KCl; GGA-PBEsol (remark: without LO-TO splitting); maximum zone-center phonon frequency (no LO-TO splitting): 139 cm^-1 [measured: highest zone-centre phonon 145.4 cm⁻¹]
TiGeO4 (I-4m2); PET-OMAD-S (machine-learned potential); GH: 67.88 GPa; E_Hill: 181.9 GPa; highest Gamma-point phonon wavenumber of the calculated cell: 789.9 cm^-1; TiO2–GeO2 mixing energy (I41/amd endmembers as reference): 21.69 meV/atom; νH: 0.340; longitudinal sound speed in the polycrystalline material: 7.772 km s⁻¹
La4S2TeSeH4 (C2/m); HSE12; directional harmonic mean hole mass ⟨1/mh*⟩⁻¹: 0.635 m₀; GH: 53.33 GPa; E_Hill: 129.8 GPa; highest Gamma-point phonon wavenumber of the calculated cell: 1096 cm^-1; La2SSeH2–La2STeH2 mixing energy (P-3m1 endmembers as reference): 11.36 meV/atom; νH: 0.217
MoLaN3 (Pmc2_1), +0.8% uniaxial strain along [010]; r²SCAN+SOC; volume: 13.5 Å3/atom